Computed values

Crystal  Space group  System  expt.  Functional  Remark  Result
Mn$_{4}$RhPt  F$\bar{4}$3m  -  -  PET-OMat-S (machine-learned potential)  not the ground state; without LO-TO splitting  maximum zone-center phonon frequency (no LO-TO splitting) 273 cm⁻¹
VCu$_{3}$  Fm$\bar{3}$m  -  -  r²SCAN  -  mean atomic volume 11.9 Å3/atom
BaCrS$_{2}$  P4/nmm  +1.5% (001) biaxial strain  -  GGA-PBEsol  -  density of states within about 0.2 eV of the Fermi energy 0.144 states/eV per atom; spin polarization P close to the Fermi level 69.92 %; largest local magnetic moment (spin contribution) 3.377 μ_B; spin-orbit-induced magnetic anisotropy energy (positive for an easy axis) 0.055 meV atom⁻¹; uniaxial magnetocrystalline anisotropy constant K$_{u}$ (positive for easy axis) 0.373 MJ/m³; orbital moment m$_{orb}$ of the most strongly magnetic element -0.022 μ_B
RbSrRhF$_{6}$  F$\bar{4}$3m  -  -  GGA-PBEsol  -  theoretical bandgap energy 2.10 eV
HgSnS  Cmcm  P = 1.5 GPa  -  r2SCAN+rVV10  -  lattice parameter along the a axis 3.749 Å; cell length b 13.80 Å; lattice parameter c 5.823 Å; theoretical density 7.748 g/cm^3; mean NN distance 2.696 Å; distance from mercury to the closest atom in its first coordination shell 2.911 Å
K2Ti4O9  C2/m  -2.4% uniaxial strain along [010]  unstrained K2Ti4O9 (C2/m): band gap 3.54 eV (optical absorption edge)  HSE06  -  theoretical bandgap energy 5.00 eV
V$_{2}$Si  I4/mcm  -  -  GGA-PBEsol  -  formation enthalpy -0.48 eV/atom
L12 Ni$_{3}$Fe  -  -  saturation moment per atom 1.2 μB (Cu3Au type, ordered, approximate)  PBEsol+SOC  -  magnetization M 1.17 μB per atom
Y$_{2}$AlCo$_{3}$  R$\bar{3}$m  -  -  MS2  -  mean atomic volume 15.6 Å3/atom
PbMg3SeTe3  Pmm2  -  -  HSE06  -  theoretical density 4.401 g/cm^3; mean NN distance 2.733 Å; lattice parameter along the a axis 4.654 Å; cell length b 9.094 Å; lattice parameter c 6.614 Å; mean Mg-site bond distance (CN = 4) 2.773 Å
MnAl6Pb2  P-62m  -  -  HSE06  doubtful  C$_{11}$ 52.81 GPa; C$_{12}$ 64.47 GPa; C$_{13}$ 18.37 GPa; C$_{33}$ 93.82 GPa; C$_{44}$ 22.55 GPa
In2Hf3N4  P-3m1  -  -  HSEsol  -  theoretical bandgap energy 0.00 eV
ordered Zr$_{0.5}$Ti$_{0.5}$PdCuAl  P$\bar{4}$m2  +0.75% [001] uniaxial strain  -  r2SCAN-L  -  density of states within about 0.2 eV of the Fermi energy 0.467 states/eV per atom; total energy per atom referenced to zero strain 0.271 meV atom⁻¹; uniaxial stress (tension positive) 0.444 GPa
HfNiGe  P-62m  -  -  r²SCAN  -  mean atomic volume 15.1 Å3/atom
CoNi$_{3}$Ge$_{2}$Si$_{2}$  Amm2  -  -  GGA-PBEsol  -  theoretical bandgap energy 0.00 eV
LiMgPdSn  P4$_{2}$22  -  -  rev-vdW-DF2  doubtful: it includes the strain energy of another functional's geometry  formation enthalpy -0.38 eV/atom